Measurements on ZnBi (P63mc) find a volume of 33.44 Å³/atom (diffraction). SevenNet-l3i5 (machine-learned potential) gives ZnBi (space group Pbca) a volume of 28 Å3/atom. PET-OMat-S (machine-learned potential) gives Co4NiSi10 (space group C2/m) a volume of 13 Å3/atom. As measured, unstrained Ag2Te (P21/c) has a volume of 22.58 Å³/atom (295 K, diffraction). MACE-MPA-0 (machine-learned potential) predicts that beta-Ag2Te (space group P21/c) (-3% biaxial strain in the (010) plane) has a volume of 23 Å3/atom. HSE06@PBE predicts that SnGeO4 (space group I-4m2) has a calculated minimum direct energy gap of 3.285 eV. WC gives Al5PAs4 (space group I-4) a calculated minimum direct energy gap of 1.777 eV. PBE+U predicts that Sm2NiRuO6 (space group P21/c) has a lattice parameter a of 5.377 angstrom, a b lattice parameter of 5.814 angstrom, a length of lattice vector c of 9.337 angstrom and an interaxial angle β in the conventional cell of 124.7 degrees. r2SCAN predicts that Rb2Na3VO4 (space group Ibam) has a maximum local spin moment of 1.750 μ_B. PBE+D3(BJ) gives GaB3N2P2 (space group Pmm2) a ρ of 2.932 g/cm3, an average nearest-neighbour interatomic distance of 1.615 angstrom, a lattice parameter a of 3.033 angstrom, a length of lattice vector c of 5.352 angstrom and an average Ga-site bond length (2 nearest neighbors) of 1.777 angstrom. r2SCAN gives HfZrC2 (space group R-3m) ((0001) in-plane biaxial strain of +1%) a calculated band gap Eg of 0.0 eV. When PbHfO3 (orthorhombic perovskite, Pbam) is measured, the bulk modulus is 142 GPa. r2SCAN predicts that cubic perovskite lead hafnate has a bulk elastic modulus of 179 GPa. PET-OMat-S (machine-learned potential) gives TiMo3Co8 (space group P-4m2) ((001) in-plane biaxial strain of +2%) an E_strained − E_unstrained of 10.58 meV per atom and a mean in-plane stress σ∥ (positive = tensile) of 6.810 GPa. PBEsol predicts that a freestanding sheet of ZnSiCl6 has a harmonic mean of the directional hole effective masses of 1.846 m0. PBE predicts that SrNiOTe (space group Cmcm) (at 6 GPa) (remark: doubtful: the average over energy may be far from the value at the Fermi level itself, and can even change the other way) has an electronic DOS in a window of about ±0.2 eV centered on the Fermi energy of 0.323 states/eV per atom. PBE gives Mg4OSe3 (space group R3m) a volume of 23 Å3/atom. PET-OMat-S+D3(BJ) (machine-learned potential) gives Ba2CaTeO6 (space group Fm-3m) (3 GPa) a volume of 15 Å3/atom. rev-vdW-DF2 predicts that Mo2SeTe3 (space group P-3m1) (20% unlike-species pairs, P-3m1 ordering) (remark: doubtful) has an average electron effective mass of 0.76 m0. r²SCAN+D3(BJ) gives In6Ga2Te3Se5 (space group Pm) ((001) in-plane biaxial strain of -2%) a lattice parameter a of 6.912 angstrom, a b lattice parameter of 3.979 angstrom, a length of lattice vector c of 17.41 angstrom, a ρ of 5.570 g/cm3, an average nearest-neighbour interatomic distance of 2.614 angstrom and a distance from gallium to the closest atom in its first coordination shell of 2.481 angstrom. r2SCAN predicts that TiNiCd (space group P-62m) has a volume of 15 Å3/atom. LDA gives InGa2P2As (space group Cm) a calculated minimum direct energy gap of 0.659 eV. PBEsol gives Pb3Si7 (space group I-4m2) a formation energy from the elements of 0.2 eV atom⁻¹. LDA gives MnCl3 (manganese(III) chloride) (space group R3) (remark: doubtful: the gap is so narrow that the bands may be inverted) a harmonic mean of the directional hole effective masses of 3.794 m0. PBE predicts that MgZnO2 (space group P-4m2) (+2.4% biaxial (100) strain at constant perpendicular cell length) has a wavenumber of the lowest-lying optical phonon at the Brillouin zone centre (negative if imaginary) of 180.9 cm⁻¹. WC predicts that BaHg2As2 (space group I4/mmm) (uniaxial strain ε = -1.2% along [110]) has an electronic DOS in a window of about ±0.2 eV centered on the Fermi energy of 0.201 states/eV per atom, an E_strained − E_unstrained of 0.618 meV per atom and a uniaxial stress σ (positive in tension) of -0.645 GPa. GFN1-xTB (tight binding) predicts that SnGe (space group Imm2) ((001) in-plane biaxial strain of +1%) has an E_strained − E_unstrained of 1.421 meV per atom and a mean in-plane stress σ∥ (positive = tensile) of 0.783 GPa.